DFT results

According to DFT-HSE06, Sr3MgAg2 in P4/mmm has an average volume per atom of 33.2 A^3/atom.
At the HISS level, rhombohedral SnCr2MgO6 in R3 shows an average volume per atom of 10.2 A^3/atom.
According to PET-OMat-S (machine-learned potential), tetragonal Co8Cr in I4/mmm has an average volume per atom of 10.9 A^3/atom.
According to PBEsol0, tetragonal CdMg4S5 in I-4m2 has a theoretical band gap of 4.31 eV.
According to HISS, monoclinic lead zirconate titanate 50/50 in Cm has an average volume per atom of 13.6 A^3/atom.
At the TPSSh level, rhombohedral strontium hafnium oxide in R-3 shows an average volume per atom of 14.8 A^3/atom.
According to AM05, CuAu-ordered GaAlN2 in P-4m2 (+1.12% shear strain between [100] and [001]) has a theoretical minimum direct band gap of 2.826 eV.
At the DFT-r2SCAN level, Sc4Co in I4/m shows a DOS near EF (about ±0.2 eV) of 1.097 states/eV per atom.
According to MACE-MPA-0 (machine-learned potential), cubic Cr4TaTi in F-43m ((110) in-plane biaxial strain of -1%) (remark: without LO-TO splitting) has an ω_max(Γ) of 312 cm⁻¹.
According to DFT-HSE06, hexagonal muriate of potash in P6_3/mmc has a theoretical minimum direct band gap of 5.979 eV. Experiment gives KCl (NaCl structure, Fm-3m) a band gap of 8.5 eV (approximate value).
According to rVV10, trigonal Ga2In2STe3 in P3m1 has an average volume per atom of 31.9 A^3/atom.
According to DFT-HSE06, D022 Ni3Ta in I4/mmm ((001) in-plane biaxial strain of -3.6%) has an average volume per atom of 11.5 A^3/atom. When unstrained Ni3Ta (I4/mmm) is measured, the volume is 12.26 Å³/atom (diffraction).
According to DFT (LDA), orthorhombic bismuth orthoarsenate in Pbcn has a theoretical band gap of 2.96 eV.
At the DFT-r2SCAN level, trigonal Ga3In3Y2N8 in P3m1 shows a theoretical band gap of 0.90 eV.
According to DFT (LDA), monoclinic LiNa3Cs2P2 in Pm has a formation energy per atom of -0.38 eV/atom.
According to r2SCAN+SOC, trigonal W4Mo5 in P-3m1 has a DOS near EF (about ±0.2 eV) of 0.487 states/eV per atom.
According to LAK, tetragonal PtRh2Nb in P4/mmm has a formation energy per atom of -0.63 eV/atom.
According to HISS, Ta2AsP in Imm2 has a DOS near EF (about ±0.2 eV) of 0.073 states/eV per atom.
According to DFT-PBEsol, tetragonal Cd4BeSe5 in I-4 has a formation energy per atom of -0.60 eV/atom.
At the DFT-PBEsol level, orthorhombic IrRhMo2 in Pmmm shows a DOS near EF (about ±0.2 eV) of 0.512 states/eV per atom, a ⟨vF⟩ of 5.916 10⁵ m/s, a shear modulus (VRH average) of 179.2 GPa, a Hill Young's modulus EH of 452.8 GPa, a VRH Poisson's ratio of 0.263 and a polycrystalline longitudinal sound velocity of 6.306 km/s.
At the OFR2 level, tetragonal NiPt2Fe in P4/mmm (uniaxial strain ∥ [001]: -1.5%) shows a magnetic moment per atom of 1.19 μB/atom.
According to r2SCAN+rVV10, rhombohedral Pt2NiSe6 in R-3 has a DOS near EF (about ±0.4 eV) of 0.366 states/eV per atom and an alloy formation enthalpy from the P-3m1 parent compounds NiSe2 and PtSe2 of 12.40 meV per atom.
At the PET-OMat-S (machine-learned potential) level, tetragonal CoMgB in P4/nmm shows a shear modulus (VRH average) of 74.56 GPa, a Hill Young's modulus EH of 180.0 GPa, an elastic tensor component C11 of 239.5 GPa, an elastic tensor component C12 of 62.68 GPa, an elastic tensor component C13 of 64.97 GPa and an elastic tensor component C33 of 113.4 GPa.
According to DFT-r2SCAN, Sr2LaNi in P4mm has a bulk resistivity at room temperature of 83.0 micro-ohm cm.